Simulation summary

Q: What does HSE06 give for substitutional Pd on the Al site (PdAl) in YAlO3 perovskite (12.5% Pd-doped)?
A: The theoretical widest gap near the Fermi level is 2.865 eV, the theoretical gap between filled and empty levels is 2.458 eV, the net spin moment of the cell is 1 μB and the largest spin moment on one atom is 0.614 μB.

Q: What does r2SCAN give for substitutional Cu on the Cd site (CuCd) in K2BaCd2Te4 (P-1) (site fraction 1/6)?
A: The theoretical widest gap near the Fermi level is 1.694 eV and the theoretical gap between filled and empty levels is 0.000 eV.

Q: What does B3LYP give for a neutral F interstitial in Ac2ZnMnO6 (C2/m) (30-atom cell) (remark: doubtful)?
A: The theoretical widest gap near the Fermi level is 2.200 eV.

Task: estimate the HISS result for Se substituting for O (2-fold site) in AuAsO3 (C2/m) (1 in 24).
Answer: theoretical widest gap near the Fermi level 1.100 eV and theoretical gap between filled and empty levels 1.100 eV

Task: estimate the rev-vdW-DF2 result for substitutional Sn on the Bi site (SnBi) (site 1 of 2) in rhombohedral BaBiO3 (site fraction 1/6).
Answer: theoretical widest gap near the Fermi level 0.544 eV and theoretical gap between filled and empty levels 0.000 eV

Task: estimate the HSE06 result for Ga3Al2BAs6 (P3m1).
Answer: theoretical widest gap near the Fermi level 0.794 eV and theoretical gap between filled and empty levels 0.794 eV

Q: What does M06-2X give for CsRb2BiF6 (R3)?
A: The theoretical widest gap near the Fermi level is 8.707 eV and the theoretical gap between filled and empty levels is 8.707 eV.

Q: What does B3LYP give for Rb at the K position (next to 7 K and 4 P) in hexagonal Au1 K5 P2 (No. 194) (1 in every 30 substituted)?
A: The theoretical widest gap near the Fermi level is 1.558 eV and the theoretical gap between filled and empty levels is 1.558 eV.

Task: estimate the HSE06 result for a neutral native S interstitial (S_i) in Zn7S6Se (Cm) (supercell size: 28 atoms).
Answer: theoretical widest gap near the Fermi level 2.863 eV and theoretical gap between filled and empty levels 2.863 eV

Task: estimate the HSE06 result for CsVN2 (Fd-3m).
Answer: theoretical widest gap near the Fermi level 1.286 eV and theoretical gap between filled and empty levels 1.286 eV

Task: estimate the DD-RSH-CAM result for substitutional Cd on the Ge site (CdGe) in orthorhombic GeSe (site fraction 1/16).
Answer: theoretical widest gap near the Fermi level 1.259 eV and theoretical gap between filled and empty levels 1.259 eV
Measurements on undoped GeSe (orthorhombic, Pnma) find a band gap of 1.14 eV (single crystal).

Task: estimate the HSE06 result for a neutral Se-on-Te antisite (SeTe) (site 1 of 6) in ordered W0.25Mo0.75Se0.5Te1.5 (Cm) (supercell size: 24 atoms).
Answer: theoretical widest gap near the Fermi level 0.858 eV and theoretical gap between filled and empty levels 0.858 eV

Task: estimate the r2SCAN+rVV10 result for substitutional Ru on the vanadium site (Ru_V) in cubic ZrV2O7 (Pa-3) (site fraction 1/8).
Answer: theoretical widest gap near the Fermi level 1.495 eV and theoretical gap between filled and empty levels 0.000 eV
In the lab, undoped ZrV2O7 (Pa-3) shows an optical gap of 2.05 eV (ceramic, 298 K, UV-vis absorption).

Task: estimate the HSE06 result for substitutional Zn on the In site (ZnIn) (site 3 of 3) in In2GaN3 (P-4m2) (site fraction 1/16).
Answer: theoretical widest gap near the Fermi level 0.956 eV and theoretical gap between filled and empty levels 0.000 eV

Task: estimate the HSE06 result for substitutional I on the Te site (ITe) (site 2 of 2) in a sheet of ordered MoS1.4Se0.2Te0.4 (25% I-doped).
Answer: theoretical widest gap near the Fermi level 1.249 eV, theoretical gap between filled and empty levels 0.000 eV, net spin moment of the cell 1 μB and largest spin moment on one atom 0.428 μB

Q: What does HSE06 give for SrRhO6I (P312)?
A: The theoretical widest gap near the Fermi level is 3.336 eV and the theoretical gap between filled and empty levels is 3.336 eV.